DFT results

Bi2Sb2SeSTe4 [Cm], sheet, 1L by PBE0@PBE => calculated band gap 1.8 eV
AlGaP2, (11-20) film, t_film ≈ 8 Å, surface ∥ parent {110}_cubic, outermost P → Sb by HSE06@PBE => calculated band gap 0.7 eV
alpha-CsHF2 [I4/mcm], (100) surface, 15.3 Å film by HSE06@PBE => calculated band gap 8.4 eV
CaLaAlO4 [I4mm] by HSE06@PBE => calculated band gap 4.9 eV
chromium, (001) film, ~10 Å thick, outermost Cr replaced by Ni by DFT-PBE => calculated band gap 0.0 eV
alpha-MgH2 [P42/mnm], (001) surface, 4.5 Å film by DFT-HSE06 => calculated band gap 4.1 eV
SnSb2Te4, sheet by DFT-PBE => calculated band gap 0.6 eV
corundum-type indium oxide, (0001) surface plane, thickness t = 14.5 Å by DFT-PBEsol => calculated band gap 1.2 eV [observed: bulk In2O3 (corundum (α), R-3c): optical gap 3.7 eV]
Mg2AlInP2O10 [P21] by HSE06@PBE => calculated band gap 5.7 eV
tungsten disulfide [P6_3/mmc], sheet, layer count 2 by DFT (LDA) => calculated band gap 1.2 eV [observed: WS2 (monolayer, P63/mmc): optical gap 1.97 eV (monolayer, photoluminescence)]
platinum disulfide [P-3m1] by MS2 => calculated band gap 0.2 eV [observed: band gap 0.95 eV (layer-type structure)]
FePCl [Pmn21] by DFT-HSE06 => calculated band gap 2.2 eV
AlVRe2 [F-43m] by DFT (LDA) => calculated band gap 0.0 eV
Zn3SnMg2S3Se3 [P31m], (10-10) surface plane, thickness t = 18.1 Å by HSE06@PBE => calculated band gap 1.9 eV
Ta2ZrHfO8 [I-4] by DFT-PBE => calculated band gap 0.0 eV
WSSe [R3m] by RPBE => calculated band gap 0.9 eV [observed: WSSe (R3m): optical gap 1.84 eV (film, 1 layer, photoluminescence band centre)]
β-GaInO3, (100) surface plane, thickness t = 12.7 Å by DFT-PBEsol => calculated band gap 1.8 eV [observed: bulk GaInO3 (β-Ga2O3 type, C2/m): band gap 3.3 eV (approximate)]
c-boron nitride, (110) surface plane, thickness t = 6.4 Å by HSEsol => calculated band gap 3.6 eV [observed: bulk BN (zinc blende, F-43m): band gap 6.2 eV (soft x-ray emission spectroscopy)]
SnTiS4 [Imma] by RPBE => calculated band gap 0.0 eV
ReK2ICl5 [I4mm] by RPBE => calculated band gap 1.1 eV
m-hafnium oxide by revPBE => calculated band gap 4.1 eV [observed: band gap 5.7 eV (monoclinic)]
Ta2HfGe2Si4, (001) film, roughly 13 angstroms thick, using the ordered phase's crystallographic axes, outermost silicon atoms replaced by titanium by DFT (LDA) => calculated band gap 0.0 eV
Zr3Si2 [P4/mbm] by DFT (LDA) => calculated band gap 0.0 eV
SnSiO4 [C222_1] by DFT-PBE => calculated band gap 3.0 eV
AlAs, (110) film, about 12 Å thick, with Sb for the outermost As by DFT-PBE => calculated band gap 0.4 eV
lead telluride, sheet by PBE0@PBE => calculated band gap 2.2 eV
FeB-type HfSi [Pnma] by DFT-r2SCAN => calculated band gap 0.0 eV
Al4N3F3 [C2], (100) surface plane, thickness t = 8.1 Å by DFT-PBEsol => calculated band gap 1.5 eV
ilmenite-type magnesium metagermanate by HSE06@PBE => calculated band gap 5.4 eV [observed: MgGeO3 (Pbca): optical gap 5.68 eV (polycrystal, 295 K, diffuse reflectance)]
wurtzite indium arsenide [P6_3mc], (11-20) surface plane, thickness t = 8.6 Å by DFT (LDA) => calculated band gap 1.2 eV [observed: InAs (wurtzite, P63mc): band gap 0.44 eV (nanostructure, 300 K, polarized photocurrent spectroscopy)]
cubic lanthanum aluminate by DFT-PBEsol => calculated band gap 3.4 eV [observed: LaAlO3 (perovskite, R-3c): band gap 5.6 eV]
zinc-blende gallium phosphide [F-43m], (110) surface plane, thickness t = 7.8 Å by HSE06@PBE => calculated band gap 2.0 eV [observed: GaP (F-43m): band gap 2.24 eV (p-type)]